DFT results

Q: What does DFT (r2SCAN) give for monoclinic IrTi3Si4 (space group Pm) (ε_biax = +0.8% in the (001) plane)?
A: The mean atomic volume is 14.5 Å3/atom.

Task: estimate the DFT (PBE) result for tetragonal Pt3CoHf2Si4 (space group P-4m2) (ε_biax = +3% in the (001) plane).
Answer: mean atomic volume 15.8 Å3/atom

Q: What does DFT (PBE) give for trigonal LiAgClBr (space group P3m1) (ε_biax = +3% in the (10-10) plane)?
A: The mean atomic volume is 26.9 Å3/atom.

Task: estimate the DFT-LDA result for CuO (space group F-43m) (at 1 GPa).
Answer: mean atomic volume 10.6 Å3/atom
When CuO (C2/c) at ambient pressure is measured, the volume is 10.13 Å³/atom (diffraction).